crystal & space group & measured & theory & remark & formation energy [eV per atom] \\
\hline
RbBO2 & R-3c, no. 167 & formation enthalpy -971 kJ/mol, or -2.516 eV/atom (298 K) & PBE0 & - & -2.35 \\
argyrodite Ag8GeS6 & - & formation enthalpy -288 kJ/mol (at 298 K, by electromotive force measurements) & B3LYP & it relaxed far from the starting structure & -0.25 \\
B1 ZrN & - & formation enthalpy -87 kcal/mol (298 K) & revTPSS & - & -1.87 \\
MoPt2-type Pt2V & - & formation enthalpy -111.6 kJ/mol (direct synthesis calorimetry at 1473 K) & r2SCAN+rVV10, corrected for spin-orbit coupling & - & -0.60 \\
antifluorite K2S & - & formation enthalpy -380.7 kJ/mol (298 K) & r2SCAN+rVV10 & - & -1.27 \\
antifluorite Li2O & - & formation enthalpy -598 kJ/mol (298 K, Kubaschewski thermochemical tables) & LAK & - & -1.98 \\
braunite (Mn7SiO12) & - & formation enthalpy -4261 kJ/mol, or -2.208 eV/atom (braunite, powder, 298.15 K, phase equilibrium with third-law analysis) & r2SCAN+D4 & - & -2.30 \\
Tl2Te & C2/c, no. 15 & formation enthalpy -92 kJ/mol (298 K) & rVV10 & - & -0.28 \\
Cr2K3P3S12 & P21/c, no. 14 & - & r2SCAN0 & it relaxed far from the starting structure & -0.97 \\
ferberite (WFeO4) & - & formation enthalpy -1155 kJ/mol (298 K) & B3LYP & - & -2.16 \\
zircon-type CrYO4 & - & - & BEEF-vdW & - & -2.67 \\
Fe2BP3O12 & P63/m, no. 176 & - & r2SCAN+D3 & D3 may have made this false & -2.25 \\
cadmoselite (CdSe) & - & formation enthalpy -139 kJ/mol, or -0.7203 eV/atom (α, 298.15 K, from vapour pressure at 813-1013 K, Knudsen effusion) & revTPSS & - & -0.56 \\
HgTe & F-43m, no. 216 & formation enthalpy -32.2 kJ/mol (cubic, 298 K) & revPBE & - & -0.10 \\
LiClO4 & Pnma & formation enthalpy -381 kJ/mol (298.15 K) & BEEF-vdW, with its ensemble's spread & - & -0.53 \\
AuLa & Pnma, no. 62 & - & r2SCAN & - & -0.90 \\
1:2 ordered perovskite Ta2MgBa3O9 & - & - & r2SCAN & - & -3.31 \\
Pd3Li2B & P4332, no. 212 & - & LDA & - & -0.47 \\
cubic Laves phase Ir2Lu & - & - & BLYP & - & -0.88 \\
IrHo & Pm-3m, no. 221 & formation enthalpy -161 kJ/mol (298 K, high temperature calorimetry) & B3LYP & - & -1.15 \\
KH & Fm-3m, no. 225 & formation enthalpy -0.3 eV/atom (298 K, standard heat of formation) & vdW-DF2 & - & -0.38 \\
Heusler InMnNi2 & - & formation enthalpy -98 kJ/mol (give or take 0.021, by direct reaction calorimetry) & PET-OMATPES (a learned potential that was trained on r2SCAN), at its own relaxed structure and not DFT's & - & -0.24 \\
Ba3ZnSb2O9 & P63/mmc & - & r2SCAN0 & - & -2.34 \\
HgCr2Se4 & Fd-3m & - & AM05 & - & -0.38 \\